Computed values

Calculations on RhGaS (#31) (-2% uniaxial strain along [010]) with AM05 yield a calculated E_g^dir of 0.581 eV.
Calculations on Al5P4As (I-4m2) with B1WC yield a calculated E_g^dir of 2.418 eV.
With DFT-HSE06, we obtain for CdPtSn2O6 (#65) (remark: doubtful) a calculated E_g^dir of 1.520 eV.
Calculations on Ba2AuBi (Fm-3m) (on the lattice of Ba2AuSb) with M06-HF yield a calculated E_g^dir of 5.397 eV.
With DFT-HSE06, we obtain for RbSnH (#11) a calculated E_g^dir of 0.982 eV.
Calculations on RbAcTe2 (#194) (on the lattice of CsAcTe2) with r²SCAN+D4+SOC yield a calculated E_g^dir of 2.398 eV.
Calculations on HgZnSSe (#186) with DFT-PBEsol yield a calculated E_g^dir of 0.204 eV.
Calculations on B3N2P (I-4m2) (+1.5% biaxial strain in the (110) plane, other dimensions held) with mBJ yield a calculated E_g^dir of 2.644 eV.
With rSCAN, we obtain for Al2AsSb (P-4m2) (-1.2% biaxial strain in the (001) plane) a calculated E_g^dir of 1.036 eV.
Calculations on Sc2YAlN4 (#99) with HISS yield a calculated E_g^dir of 1.599 eV and a hole eff. mass (directional harmonic avg.) of 0.443 m_e.
With DFT (LDA), we obtain for YSi2NbO8 (#119) (on the lattice of LaSi2NbO8) a calculated E_g^dir of 2.488 eV.
With sX-LDA, we obtain for RbMg4P2As (#123) a calculated E_g^dir of 1.697 eV.
Calculations on Sc2AlN3 (#63) with DFT-HSE06 yield a calculated E_g^dir of 1.704 eV and a hole eff. mass (directional harmonic avg.) of 0.385 m_e.
Calculations on SiCl3 (R-3) (at 6 GPa) with rVV10 yield a calculated E_g^dir of 4.778 eV.
Calculations on Cs3Ag3As2 (#166) with DD-RSH-CAM yield a calculated E_g^dir of 2.399 eV.
Calculations on Ba2SrCaS4 (#65) with DFT-HSE06 yield a calculated E_g^dir of 3.218 eV.
Calculations on Li2O (#225) (+2.4% uniaxial strain along [110], other dimensions held) with DFT-PBEsol yield a calculated E_g^dir of 5.181 eV.
Calculations on defect chalcopyrite CdAl2Te4 with HSE06@PBE yield a calculated E_g^dir of 2.473 eV.
Calculations on CdI2-type HfS2 (+3% uniaxial strain along [1-100], other dimensions held) with DSH yield a calculated E_g^dir of 2.751 eV.
Calculations on β-BaZrF6 (+3% biaxial strain in the (001) plane) with DFT-HSE06 yield a calculated E_g^dir of 8.638 eV, a strain energy per atom of 9.915 meV atom⁻¹ and an avg. in-plane stress (+ = tension) of 3.488 GPa.
Calculations on In3AlPAs3 (#25) (at 2 GPa) with rMGGAC (remark: doubtful: the run may have ended in a false, metastable or unconverged electronic or spin state) yield a calculated E_g^dir of 1.832 eV.
With r²SCAN+D3(BJ), we obtain for TiAs2O6F2 (#164) (on the lattice of HfAs2O6F2) a calculated E_g^dir of 2.661 eV.
Calculations on AlSb (#136) (-1.5% uniaxial strain along [110], other dimensions held) with DFT-r2SCAN yield a calculated E_g^dir of 1.121 eV. As measured, unstrained AlSb (F-43m) has a smallest direct gap of 2.3 eV.
Calculations on Cs2KIrO6 (Fm-3m) with DFT-PBEsol yield a calculated E_g^dir of 0.509 eV.
With DFT-PBEsol, we obtain for Rb2CdGeSe4 (#121) (on the lattice of K2CdGeSe4) a calculated E_g^dir of 1.872 eV.
With rVV10, we obtain for Zr2PtS6 (#164) (+3% uniaxial strain along [1-100], other dimensions held) a calculated E_g^dir of 1.013 eV.
Calculations on ZrSiO4 (I41/amd) (+4.5% biaxial strain in the (110) plane) with DFT-HSE06 yield a calculated E_g^dir of 6.353 eV.
Calculations on Cd3HgTe4 (#160) (+0.75% uniaxial strain along [1-100]) with GW (G0W0@HSE06) yield a calculated E_g^dir of 1.029 eV. As measured, Cd0.75Hg0.25Te (alloy, F-43m) has an optical gap of 1.03 eV (film, electrodeposited, annealed at 300 C, optical absorption).
Calculations on PbCl2-type SnCl2 with DFT (LDA) yield a calculated E_g^dir of 3.173 eV. When SnCl2 (Pnma) is measured, the band gap is 3.9 eV (300 K, diffuse reflectance).
With DD-r²SCANH, we obtain for Ca2CdTe3 (#164) a calculated E_g^dir of 2.741 eV.
Calculations on Ga3AlPSb3 (Cm) (+2% biaxial strain in the (010) plane) with B1WC yield a calculated E_g^dir of 0.589 eV.
With r²SCAN+D4, we obtain for BaMg2As2O8 (#148) (at 6 GPa) a calculated E_g^dir of 4.607 eV.